Simulation summary

Pb3HfNb2O9 (space group Cmmm), +1% biaxial strain in the (001) plane, other dimensions held
functional: DFT-PBEsol
density of states within about 0.4 eV of the Fermi energy: 0.318 states/eV per atom
strain energy Es: 3.408 meV atom⁻¹
average in-plane stress (σxx + σyy)/2 (tensile > 0): 4.281 GPa

silver selenide (AgSe) (space group C2/c, monoclinic)
functional: SCAN
density of states within about 0.4 eV of the Fermi energy: 0.391 states/eV per atom

tantalum tungsten vanadium carbide (Ta2W3VC6) (space group Cm, monoclinic), -3% biaxial strain parallel to (010)
functional: DFT-r2SCAN
density of states within about 0.4 eV of the Fermi energy: 0.491 states/eV per atom
strain energy Es: 48.59 meV atom⁻¹
average in-plane stress (σxx + σyy)/2 (tensile > 0): -25.34 GPa

cobalt nickel boride (CoNi2B3) (space group C2/m, monoclinic)
functional: DFT-PBE
density of states within about 0.4 eV of the Fermi energy: 0.386 states/eV per atom
ΔE relative to the Amm2 configuration: -1.802 meV atom⁻¹

Ti-Ta-Co compound TiTa3Co8 (space group P3m1, trigonal), +0.75% [0001] uniaxial strain
functional: DFT-PBEsol
density of states within about 0.4 eV of the Fermi energy: 1.425 states/eV per atom
strain energy Es: 0.787 meV atom⁻¹
σ_uniaxial (tensile > 0): 2.902 GPa

Ni-Sn compound Ni7Sn4 (space group P-6m2, hexagonal)
functional: DFT-PBE
density of states within about 0.4 eV of the Fermi energy: 0.593 states/eV per atom

manganese selenide (MnSe2) (space group Pa-3, cubic)
functional: DFT (LDA)
remark: not the ground state
density of states within about 0.4 eV of the Fermi energy: 0.836 states/eV per atom
degree of spin polarisation around EF: -86.29 %
max. atomic spin moment ms: 1.208 μ_B
experimental value: MnSe2 (pyrite, Pa-3): ordered moment = 5 μB (for Mn)

Zn3Cd3S5Se (space group Pmm2, orthorhombic), at 12 gigapascals
functional: DFT-PBEsol
remark: doubtful
density of states within about 0.4 eV of the Fermi energy: 0.112 states/eV per atom

tungsten titanium oxide (WTi3O8) (space group Cmmm, orthorhombic)
functional: WC
density of states within about 0.4 eV of the Fermi energy: 0.488 states/eV per atom

Ca-Ti-Co compound CaTiCo10 (space group P6/mmm, hexagonal)
functional: DFT-PBE
remark: doubtful
density of states within about 0.4 eV of the Fermi energy: 1.372 states/eV per atom
degree of spin polarisation around EF: -67.38 %
max. atomic spin moment ms: 1.611 μ_B

Au2O3I (space group R-3m, rhombohedral)
functional: DFT (LDA)
remark: doubtful
density of states within about 0.4 eV of the Fermi energy: 0.744 states/eV per atom

spinel V2CuS4, at 1.5 gigapascals
functional: DFT (LDA)
density of states within about 0.4 eV of the Fermi energy: 0.880 states/eV per atom
max. atomic spin moment ms: 0.000 μ_B

Fe2Co2PtNi7 (space group Pmm2), +3% biaxial strain in the (001) plane
functional: DFT-PBE
density of states within about 0.4 eV of the Fermi energy: 1.065 states/eV per atom
degree of spin polarisation around EF: -58.43 %
max. atomic spin moment ms: 2.837 μ_B
strain energy Es: 12.35 meV atom⁻¹
average in-plane stress (σxx + σyy)/2 (tensile > 0): 5.424 GPa

Hf4Ti4CN7 (space group Amm2, orthorhombic)
functional: BLYP
density of states within about 0.4 eV of the Fermi energy: 0.350 states/eV per atom

ordered Ta0.5Nb0.5O2 (space group P2_1/c, monoclinic), (100) in-plane biaxial strain of +3.6%, no out-of-plane cell relaxation
functional: DFT-PBEsol
density of states within about 0.4 eV of the Fermi energy: 0.451 states/eV per atom
strain energy Es: 50.68 meV atom⁻¹
average in-plane stress (σxx + σyy)/2 (tensile > 0): 18.48 GPa

copper manganese antimonide (CuMnSb) (space group I-4m2, tetragonal), -3% [100] uniaxial strain
functional: revTPSS
density of states within about 0.4 eV of the Fermi energy: 0.353 states/eV per atom
max. atomic spin moment ms: 3.880 μ_B
experimental value: unstrained CuMnSb (cubic half-Heusler, F-43m): ordered moment = 3.9 μB (for Mn)